{"compound": "ScPd", "space_group": "Pm-3m, no. 221", "experimental value": "volume = 17.69 Å³/atom (diffraction)", "method": "r²SCAN", "V/N [A^3/atom]": 17.9}
{"compound": "CsMnCl4", "space_group": "P21/c", "method": "r2SCAN+U", "V/N [A^3/atom]": 29.5}